monoclinic Cu₂GeS₃ / r²SCAN / bulk modulus: 82 GPa
hexagonal Ta₄AlC₃ in P6₃/mmc / rVV10 / unit-cell parameter a: 3.118 Å / lattice parameter c: 24.842 Å [measured: a = 3.08, c = 23.7 Å (MAX phase)]
trigonal Zn₃In₂S₆ in P3m1, using the r2SCAN-rVV10 relaxed structure / LAK / calculated band gap: 0.48 eV [measured: band gap = 2.8 eV (optical absorption)]
Heusler Co₂TiSn in Fm3̄m / revPBE / spin magnetic moment μ_S on the cobalt atom: 1.09 μ_B / spin magnetic moment μ_S on the titanium atom: 0.07 μ_B [measured: ordered moment = 1.03 μB (for Co, Moment per Co)]
hexagonal Ni₂Mo₃O₈ in P6₃mc / PBE+U / unit-cell parameter a: 5.806 Å / lattice parameter c: 10.080 Å [measured: a = 5.757, c = 9.88 Å (300 K, powder diffraction)]
akimotoite (MgSiO₃) / revPBE+D3 / average volume per atom: 8.8 Å3/atom [measured: volume = 8.75 Å³/atom (diffraction)]
bixbyite In₂O₃ in Ia3̄ / B3LYP / calculated lowest direct bandgap: 2.74 eV [measured: band gap = 2.6 eV]
alpha-BiB₃O₆ / r²SCAN+rVV10 / elastic tensor component C33: 138 GPa / elastic tensor component C44: 21.2 GPa / elastic tensor component C66: 77.7 GPa
cubic NbRh₃ in Pm3̄m / AM05 / bulk modulus: 284 GPa
LiN3 in C2/m / LDA / average volume per atom: 9.8 Å3/atom
Ti5Si3 in P63/mcm / HSE06 / unit-cell parameter a: 7.413 Å / lattice parameter c: 5.093 Å [measured: a = 7.465, c = 5.162 Å (Mn5Si3 type)]
Sc5Ga3 in P63/mcm / r²SCAN / atomization energy per atom: 4.17 eV per atom
B1 RbI / revPBE+D3 / frequency of the highest optical mode at Γ with LO–TO splitting: 102 cm^-1 / wavenumber of the LO mode at the zone centre: 102 cm^-1 [measured: zone-centre LO phonon = 3.1513 THz, or 105.12 cm⁻¹]
PbFCl-type BaClF / B3LYP / unit-cell parameter a: 4.463 Å / lattice parameter c: 7.369 Å [measured: a = 4.394 Å]
monoclinic CrF₂ in P2₁/c / revTPSS / average volume per atom: 13.3 Å3/atom [measured: volume = 12.96 Å³/atom (diffraction)]
orthorhombic CsTbCdSe₃ in Cmcm, using the r2SCAN-rVV10 relaxed structure / r²SCAN0 (remark: 4f levels left out) / calculated lowest direct bandgap: 4.08 eV [measured: band gap = 2.67 eV (single crystal, (010) face)]
orthorhombic Ag₂WO₄ in Pnn2 / optB88-vdW / average volume per atom: 13.7 Å3/atom
rock-salt LiH / B3LYP / calculated lowest direct bandgap: 4.75 eV
monoclinic CaV₂O₆ in C2/m / optB88-vdW / ΔH_f: -2.85 eV per atom [measured: formation enthalpy = -2.6824 eV/atom (single crystal, 298 K)]
hexagonal Y₅Sn₃ in P6₃/mcm / revPBE+D3 / average volume per atom: 27.4 Å3/atom [measured: volume = 28.03 Å³/atom (diffraction)]
W / HSE06 / average volume per atom: 15.8 Å3/atom [measured: volume = 15.85 Å³/atom (298 K, diffraction)]
1T-ZrS₂ in P3̄m1 / PBEsol (remark: the highest of several in any direction) / wavenumber of the LO mode at the zone centre: 342 cm^-1
AlB2-type ScB2 in P6/mmm / r²SCAN / elastic tensor component C33: 397 GPa / elastic tensor component C44: 189 GPa / elastic tensor component C66: 234 GPa
Heusler Ru₂MnSi in Fm3̄m / PBE / average volume per atom: 12.9 Å3/atom
orthorhombic BaEu₂ZnO₅ in Pnma / PBE / ΔH_f: -2.47 eV per atom
monoclinic KBaB₅O₉ in P2₁/c / HSE06 / unit-cell parameter a: 6.691 Å / length of lattice vector b: 14.591 Å / lattice parameter c: 8.587 Å / interaxial angle β: 104.53 °
CsAg5Te3 in P42/mnm / MS2 / ΔH_f: -0.30 eV per atom
NdFeO₃ perovskite / HSE06 (remark: 4f moments left out) / spin magnetic moment μ_S on the iron atom: 3.98 μ_B [measured: ordered moment = 4.57 μB (orthorhombic perovskite, powder, for Fe, neutron diffraction)]
tetragonal BiOI in P4/nmm / HSE06 / unit-cell parameter a: 3.985 Å / lattice parameter c: 10.047 Å [measured: a = 3.994, c = 9.155 Å (295 K, diffraction)]
tetragonal ordered In₀.₅Al₀.₅P in I4̄2d, at the r2SCAN geometry / r²SCAN with spin-orbit coupling / calculated band gap: 1.98 eV [measured: In0.5Al0.5P (alloy, F-43m): smallest direct gap = 2.69 eV (film, 5 K)]
Ca2Mg5Si8O22(OH)2 in C2/m / LDA / calculated band gap: 5.07 eV
dhcp La / HSE06 / net spin moment: 0.00 μ_B/atom